{"formula": "In₂TeS₂(112̄6) surface", "sg": "R3m", "xc": "r²SCAN+rVV10", "surface energy [J/m2]": 0.5}
{"formula": "TeSe", "sg": "P1", "xc": "HSE06", "calculated least direct gap [eV]": 0.71, "experiment": "Se0.5Te0.5 (alloy, P3121): optical gap = 0.75 eV (approximate, nominal composition, optical absorption)"}
{"formula": "Ti3Si2", "sg": "P4/mbm", "case": "(111) surface", "xc": "r2SCAN", "work function [eV]": 4.2}
{"formula": "Zn2VO4", "sg": "Imma", "xc": "r²SCAN+rVV10", "energy of formation [eV/atom]": -2.1}
{"formula": "AlSiCN", "sg": "Pca2₁", "xc": "r2SCAN", "volume [Å³/atom]": 10}
{"formula": "Zr2Rh5Ga", "sg": "Pbam", "case": "(041) surface", "xc": "r2SCAN", "surface energy [J/m2]": 2.2}
{"formula": "RhTaGe(101) surface", "sg": "Pnma", "xc": "r2SCAN", "surface energy [J/m2]": 2.4}
{"formula": "Ni₂Ge₃O₈", "sg": "Cmce", "xc": "r²SCAN+U", "volume [Å³/atom]": 10}
{"formula": "(SeOF3)(PF6)", "sg": "Pnma", "xc": "HSE06+D3", "energy of formation [eV/atom]": -1.9}
{"formula": "HgMg₂Te₃", "sg": "Cc", "xc": "HSE06", "Young's modulus in HSE06 [GPa]": 37, "shear modulus [GPa]": 14, "bulk modulus [GPa]": 38, "shear modulus of the softest plane and direction [GPa]": 8.5, "share of the volume's shrinking that falls along the least compressible direction [%]": 32.7}
{"formula": "ordered Cd₀.₈Zn₀.₂S", "sg": "I4̄", "xc": "r²SCAN+rVV10", "bulk modulus [GPa]": 66}
{"formula": "KBaP", "sg": "P-62m", "xc": "r2SCAN", "shear modulus [GPa]": 14, "Young's modulus [GPa]": 37}
{"formula": "ZrGe2", "sg": "Cmcm", "xc": "r2SCAN", "volume [Å³/atom]": 18, "experiment": "volume = 17.78 Å³/atom (diffraction)"}
{"formula": "K₃HP₂O₆F₂", "sg": "Cc", "xc": "diffusion Monte Carlo on cohesion (with LDA's fixed nodes)", "cohesive energy by diffusion Monte Carlo [eV per atom]": 4.63}
{"formula": "InCuTeS", "sg": "Cc", "xc": "HSE06", "volume [Å³/atom]": 26}
{"formula": "NiGeO₂(102̄) surface", "sg": "P2₁", "xc": "r²SCAN+U", "remark": "perhaps lowered by a distortion", "surface energy [J/m2]": 0.7}
{"formula": "NiCaBN", "sg": "P4/nmm", "xc": "r²SCAN+DMFT at 600 K", "magnetic ions' share of the states at the poorer edge of the gap by DMFT, taken as 0 if there is no gap or a wide band sets it [%]": 0.00}
{"formula": "CoCaN", "sg": "P4₂/mmc", "xc": "r2SCAN", "density [g/cm³]": 4.20, "energy above competing phases [meV/atom]": -15}
{"formula": "Cu₅Pd₃", "sg": "Im3̄m", "case": "reaction: uptake_S", "xc": "the RPA on a reaction (on r²SCAN's orbitals, with some energies from r²SCAN)", "remark": "with the correction of another form of a product", "energy given off on taking up solid S by the RPA [eV per S atom]": 0.73}
{"formula": "Mn₂₃Th₆", "sg": "Fm3̄m", "xc": "r2SCAN", "density [g/cm³]": 8.30, "energy above competing phases [meV/atom]": -14, "cohesive energy [eV/atom]": 3.83, "states at Fermi level [per eV per atom]": 0.55}
{"formula": "Pt2S3", "sg": "R-3m", "xc": "rev-vdW-DF2", "energy of formation [eV/atom]": -0.4}
{"formula": "Fe₇Li₄O₁₂", "sg": "P2₁", "xc": "r²SCAN+U", "density [g/cm³]": 4.64, "energy above competing phases [meV/atom]": 55}
{"formula": "MgCr2O4", "sg": "Fd-3m", "xc": "HSE06", "Young's modulus in HSE06 [GPa]": 214, "shear modulus in HSE06 [GPa]": 82, "bulk modulus [GPa]": 191.2, "experiment": "bulk modulus = 189 GPa (spinel)"}
{"formula": "Al₂Ti₃O", "sg": "P4₁32", "xc": "r2SCAN", "shear modulus [GPa]": 112, "Young's modulus [GPa]": 271}
{"formula": "GaCuHf", "sg": "P6₃/mmc", "xc": "r2SCAN", "net moment [μB/atom]": 0.0}
{"formula": "thortveitite-type Mn₂P₂O₇", "sg": "C2/m", "xc": "PBEsol+DMFT at 600 K", "magnetic ions' share of the states at the poorer edge of that gap [%]": 0.00}
{"formula": "Zn₄Cu₂Ba₉O₁₄", "sg": "C2/m", "xc": "HSE06", "net moment [μB/atom]": 0.0}
{"formula": "Co₂Lu₂Cl", "sg": "P6₃/mmc", "xc": "PBEsol", "shear modulus [GPa]": 18, "Young's modulus [GPa]": 49}
{"formula": "Sc₂Cu₂Sr₃O₅S₂(101) surface", "sg": "I4/mmm", "xc": "r2SCAN", "surface energy [J/m2]": 0.9}
{"formula": "rock salt MnO", "sg": "Fm3̄m", "xc": "HSE06", "calculated least direct gap [eV]": 3.61, "density [g/cm³]": 5.43, "energy above competing phases [meV/atom]": 27, "experiment": "density = 5.37 g/cm³ (manganosite, cubic)"}
{"formula": "CaNiC2", "sg": "Amm2", "xc": "r2SCAN", "density [g/cm³]": 4.10, "energy above competing phases [meV/atom]": 14, "cohesive energy [eV/atom]": 5.75, "states at Fermi level [per eV per atom]": 0.09}
{"formula": "Ra2GaSbS5", "sg": "Pnma", "xc": "r²SCAN+rVV10", "density [g/cm³]": 5.22, "energy above competing phases [meV/atom]": -21, "cohesive energy [eV/atom]": 4.21}